First-principles data

Crystal; Symmetry; System; experimental value; Functional; Volume [Å³ per atom]
SnSi4; R3m, no. 160; -; -; PBEsol; 22.6
Mn3NiF8; P2/m; -; -; AM05; 12.1
MoN; P63/mmc, no. 194; +1% biaxial strain parallel to (0001); unstrained MoN (P63mc): volume 10.01 Å³/atom (diffraction); PBEsol; 10.0
BaTiO3; Amm2, no. 38; +1.5% biaxial strain parallel to (010); unstrained BaTiO3 (Amm2): volume 12.87 Å³/atom (diffraction); PET-OMat-S+D3(BJ) (machine-learned potential); 13.5
w-BN; P63mc; -; BN (F-43m): volume 5.91 Å³/atom (diffraction); PBE; 6.0
24R-ZnS; R3m, no. 160; [0001] axis strained uniaxially by -1%; unstrained ZnS (16-layer polytype, P63mc): volume 19.78 Å³/atom (diffraction); Stillinger-Weber (force field); 19.7
Fe2Ni; P-3m1, no. 164; -; -; PBE; 11.5
GeSiCSn; Cm, no. 8; -; -; PET-MAD-S 1.6 (machine-learned potential); 18.3
Cd3Fe3VO8; C2/m, no. 12; -; -; PBE+U; 12.6
NbMoS2Se2; P3m1, no. 156; -; -; PBE+D3(BJ); 19.2
Ag3In3SnSb; Pm, no. 6; -2.4% biaxial strain parallel to (010); -; r2SCAN; 23.6
In8P3As5; Pm, no. 6; Pm site ordering, fraction of unlike pairs = 54%; -; r2SCAN; 27.4